Calculated properties

Formula; Symmetry; System; Functional; Remark; top zone-centre optical mode [cm-1]; expt.
CoCuAl2; P4/mmm; -; MACE-MPA-0 (machine-learned potential); without LO-TO splitting; 341; -
rhombohedral Al4P2AsSb; R3m; -; DFT-PBE; without LO-TO splitting; 435; -
trigonal TiZrS4; P3m1; -; DFT (LDA); without LO-TO splitting; 372; -
trigonal SnTiS4; P3m1; -; PET-MAD-S 1.6+D3(BJ) (machine-learned potential); without LO-TO splitting; 386; -
rhombohedral Al2NP; R3m; +1% uniaxial strain along [1-100]; PET-MAD-S 1.6 (machine-learned potential); without LO-TO splitting; 676; -
trigonal lanthanum(III) oxide; P-3m1; +1.2% biaxial strain in the (10-10) plane; r²SCAN+D4; without LO-TO splitting; 441; unstrained La2O3 (P-3m1): highest zone-centre phonon 408 cm⁻¹ (single crystal, Raman spectroscopy)
4H-germanium; -; +2.4% biaxial strain in the (0001) plane, other dimensions held; GFN1-xTB (tight binding); without LO-TO splitting; 204; unstrained Ge (diamond cubic, Fd-3m): highest zone-centre phonon 300.5 cm⁻¹ (300 K, micro-Raman spectroscopy)
cubic lithium iodide; Fm-3m; at 4 GPa; DFT-r2SCAN; without LO-TO splitting; 213; LiI (Fm-3m): highest zone-centre phonon 144 cm⁻¹ (film, far-infrared transmission)
monoclinic Al5N2P2As; Cm; -; MACE-MPA-0 (machine-learned potential); without LO-TO splitting; 609; -
BiSbSTe2; -; two-dimensional structure, +4.5% biaxial strain in its plane; DFT-PBE; without LO-TO splitting; 206; -
monoclinic SnSi4C5; Cm; -; PET-MAD-S 1.6 (machine-learned potential); without LO-TO splitting; 857; -
cubic LiPtCd2; Fm-3m; -; DFT-PBEsol; without LO-TO splitting; 325; -
anatase-type stannic oxide; I41/amd; -; DFT-PBE; "doubtful; without LO-TO splitting"; 699; SnO2 (rutile (cassiterite), P42/mnm): highest zone-centre phonon 773 cm⁻¹ (Raman)
hexagonal diamond elemental silicon; P63/mmc; -; DFT (LDA); without LO-TO splitting; 515; highest zone-centre phonon 516 cm⁻¹ (4-layer polytype, powder, Raman at room temperature)
orthorhombic zirconium titanate; Cmmm; +1.5% shear strain between [100] and [010]; DFT-PBEsol; without LO-TO splitting; 784; unstrained ZrTiO4 (alloy, Pbcn): highest zone-centre phonon 799 cm⁻¹ (Raman spectroscopy)
tetragonal Sc6GaAlC2; P4/mmm; -; PET-OMat-S (machine-learned potential); without LO-TO splitting; 563; -
tetragonal Cs2ZrBrI5; I4mm; -; PET-OMAD-S (machine-learned potential); without LO-TO splitting; 214; -
CdI2-type tin(IV) selenide; -; +3% biaxial strain in the (0001) plane, other dimensions held; PBE+D3(BJ); without LO-TO splitting; 226; -
orthorhombic thorium ditelluride; Pnma; -; DFT-PBEsol; without LO-TO splitting; 158; -
tetragonal Hf2Au; I4/mmm; +1.5% biaxial strain in the (001) plane; PET-OMat-S (machine-learned potential); without LO-TO splitting; 160; -
boron nitride; -; two-dimensional structure, +2.4% uniaxial strain along a shortest lattice vector, other dimensions held; PET-MAD-S 1.6 (machine-learned potential); without LO-TO splitting; 1193; -
tetragonal Cd2HgTe3; I-4m2; -2.4% biaxial strain in the (001) plane; Stillinger-Weber (force field); without LO-TO splitting; 204; -
hexagonal RhCo; P-6m2; -; DFT-PBEsol; without LO-TO splitting; 280; -
monoclinic Ga5BN3P3; Cm; -; MACE-MPA-0 (machine-learned potential); without LO-TO splitting; 645; -
2H-SiGe; -; -; DFT (LDA); without LO-TO splitting; 413; Si0.5Ge0.5 (diamond-type random alloy, Fd-3m): highest zone-centre phonon 490 cm⁻¹ (film, 300 K, Raman scattering)
rhombohedral Cu3Rh; R-3m; -; MACE-MPA-0 (machine-learned potential); without LO-TO splitting; 234; -
cubic zinc(II) sulfide; -; +2% biaxial strain in the (111) plane; DFT-PBE; without LO-TO splitting; 254; unstrained ZnS (F-43m): highest zone-centre phonon 276.9 cm⁻¹ (inelastic neutron scattering at room temperature)
cubic dimagnesium stannide; -; -; DFT-r2SCAN; without LO-TO splitting; 224; highest zone-centre phonon 221 cm⁻¹ (antifluorite, ceramic, 300 K, Raman spectroscopy)
monoclinic HfSSe; P2/m; +1.5% biaxial strain in the (100) plane; rev-vdW-DF2; without LO-TO splitting; 302; -
4H-carborundum; -; at 2.5 GPa; Tersoff (force field); without LO-TO splitting; 987; SiC (3-layer polytype, F-43m) at ambient pressure: highest zone-centre phonon 795 cm⁻¹ (Raman)
HfZrO4; Cmmm; +1.5% biaxial strain in the (001) plane; DFT-PBE; without LO-TO splitting; 737; -
cubic HfNi2; Fd-3m; on the lattice of HfW2; DFT-PBE; without LO-TO splitting; 159; -